- Ti2WOs3Si3 [Ima2]: DFT (PBE) net spin moment 0.00 Bohr magnetons per atom
- orthorhombic RbSi₃As₃ [Pmn2₁, no. 31]: r2SCAN meta-GGA shear modulus 17 GPa, Young's modulus 43 GPa
- orthorhombic ZrTaW intermetallic [Imma, no. 74]: DFT (PBE) shear modulus 59 GPa, Young's modulus 160 GPa
- orthorhombic Np₃Rh₃Ga₈ intermetallic [Imm2, no. 44], temperature: 1200: PET-OMat, by classical dynamics mean linear thermal expansion coefficient from 300 to 1200 K by molecular dynamics with a universal interatomic potential 18.4 ppm/K
- orthorhombic potassium lithium mercury chloride (KLiHgCl₄) [Ama2, no. 40]: r²SCAN+rVV10 E_form -1.61 eV atom⁻¹
- monoclinic HgTi₂N₂Cl₄ [P2₁/c, no. 14]: r2SCAN meta-GGA volume 21.3 A^3/atom
- tetragonal vanadium molybdenum oxide (VMoO₅) [P4/n, no. 85]: r²SCAN+U largest atomic magnetic moment 0.69 μ_B, μ_0M_s 0.00 T, E(lowest non-FM order) − E(FM) -7 meV per magnetic atom [observed: ordered moment 0.41 μB (for V, 2 K, neutron powder diffraction)]
- tetragonal iron chloride (FeCl₂) [P4₂/nmc, no. 137]: r²SCAN+U+rVV10 net spin moment 0.00 Bohr magnetons per atom [observed: FeCl2 (R-3m): saturation moment per atom 1.467 μB (single crystal, in a saturating field, 4.2 K, saturation magnetisation above the metamagnetic transition)]